ordered In0.25Ga0.75Te0.5Se0.5 (Cm), 2D form, number of layers: 2; HSE06+D3 (remark: doubtful); CBM depth below vacuum: 4.52 eV
Ta2Ge (I4/mcm), (101) surface, 4.0 Å film; r2SCAN+D3(BJ); density of states within about 0.2 eV of the Fermi energy: 0.718 states/eV per atom
W8V (I4/mmm); SOGGA; density of states within about 0.2 eV of the Fermi energy: 0.416 states/eV per atom
Hg3SSe2 (Cc), (010) facet, slab thickness = 12.8 Å; HSEsol; calculated minimum direct band gap: 0.927 eV
Sn2Pb3Se5 (R-3m), (11-20) facet, slab thickness = 4.3 Å; HSE06; calculated energy band gap: 1.86 eV
ordered Ba0.5Sr0.5Ca2PSb (I4mm); LAK; CBM effective mass: 0.50 mₑ
AgPdLa2Ge2 (P-6m2); rMS-RPBEl; calculated energy band gap: 0.00 eV
ordered In0.375Ga0.625P0.875As0.125 (Cm), germanium dopant on a gallium site (Ge_Ga) (site 2 of 5), 1/10 substitution; PBEsol (remark: doubtful: it relaxed to a cell whose proportions differ from the given one's by over 8%); calculated energy separation between the highest filled and lowest empty states: 0.000 eV
Tl3OAt (P63/mmc); r2SCAN; calculated minimum direct band gap: 1.507 eV
CrCdTlCl6 (P312), (11-20) facet, slab thickness = 6.5 Å; HSE12; highest spin moment of any atom: 2.806 Bohr magnetons
Bi2Sb2S3Se3 (Pmc21), sheet, 2 layers; rVV10 (remark: doubtful); CBM depth below vacuum: 4.75 eV
ordered Mg0.25Zn0.75O (Cc), gallium dopant on a zinc site (Ga_Zn) (site 3 of 3), 1/12 substitution; SG4; calculated largest energy gap near the Fermi level: 1.110 eV; calculated energy separation between the highest filled and lowest empty states: 0.000 eV; vs measured: Mg0.25Zn0.75O (alloy, wurtzite, P63mc): band gap = 3.8 eV (film, 300 K, optical absorption)
YCu2Ga2 (I4/mmm); r2SCAN+SOC; density of states within about 0.4 eV of the Fermi energy: 0.447 states/eV per atom
tetragonal pentamolybdenum trisilicide (I4/mcm), aluminum dopant on a silicon site (Al_Si) (next to 8 Mo and 2 Si), 1/18 substitution; PBEsol; density of states within about 0.4 eV of the Fermi energy: 0.635 states/eV per atom
InCu4Ca (F-43m), neutral indium vacancy defect (v_In), 24-atom simulation cell; PBEsol; density of states within about 0.4 eV of the Fermi energy: 0.419 states/eV per atom
ordered PbSe0.5Te0.5 (P4/nmm), (100) facet, slab thickness = 8.9 Å; HSE12; CBM depth below vacuum: 3.48 eV
ordered GaAs0.625Sb0.375 (Pmm2), neutral gallium vacancy defect (v_Ga) (site 3 of 6), 32-site supercell, all Δμ = 0 relative to the elemental phases; LDA (remark: doubtful: it includes the strain energy of another functional's geometry); energy of formation: 3.00 eV
tungsten diboride (R-3m), (10-11) facet, slab thickness = 12.3 Å; r2SCAN+SOC; density of states within about 0.2 eV of the Fermi energy: 0.248 states/eV per atom
D0a Cu3Ti; rev-vdW-DF2; density of states within about 0.2 eV of the Fermi energy: 0.684 states/eV per atom
LiNbO3-type ZnSnO3 (R3c), Ag substituting for Zn, 1 in 8; HSE06; calculated energy separation between the highest filled and lowest empty states: 1.319 eV; total spin magnetic moment of the cell: 1 Bohr magnetons; highest spin moment of any atom: 0.504 Bohr magnetons
BeRbCl3 (Cmc21); PBEsol; calculated largest energy gap near the Fermi level: 5.297 eV; calculated energy separation between the highest filled and lowest empty states: 5.297 eV
OsSrO3 (C2/m); PBEsol; ΘD (elastic): 322.1 K
VRbBr3, (10-10)-cut slab, ≈13 Å thick, Rb → Na substitution at the outermost Rb sites; PBEsol; CBM depth below vacuum: 3.04 eV
Mo2Ta (P-3m1); SOGGA; density of states within about 0.4 eV of the Fermi energy: 0.554 states/eV per atom
TaTi2, (10-11)-cut slab, ≈9 Å thick, Ti → Sc substitution at the outermost Ti sites; WC; calculated energy band gap: 0.00 eV
GaAlNiIr2Zr3Mg (Pm); optB88-vdW (remark: doubtful: it includes the strain energy of another functional's geometry); heat of formation: -0.74 eV atom⁻¹
ordered In0.4Al0.6P0.4As0.6 (Cm), neutral phosphorus vacancy defect (v_P) (next to 2 Al and 2 In), 30-atom simulation cell; r2SCAN; mean radial displacement of the defect's first coordination shell (positive outward): -0.165 Å; displacement d_max of the most displaced host atom: 0.468 Å
AuIr2Y3Mg3 (P-62m), (10-10) facet, slab thickness = 12.7 Å; r2SCAN; electron work function: 2.93 eV
Pd3La3Ge (Imm2), (010) facet, slab thickness = 8.6 Å; r2SCAN; γ_surf: 1.09 J m-2
Zr7TaC4 (P3m1); r2SCAN; density of states within about 0.4 eV of the Fermi energy: 0.741 states/eV per atom; formation energy referenced to the P-3m1 phases of Zr2C and Ta2C: 23.39 meV per atom
Rh5ZrSc4 (P4/mmm), (110) facet, slab thickness = 4.5 Å; r2SCAN (remark: doubtful); density of states within about 0.2 eV of the Fermi energy: 0.603 states/eV per atom
NbCoB2 (Pnma), Zn substituting for Co, 1 in 8; HSE06; substitution energy: 0.98 eV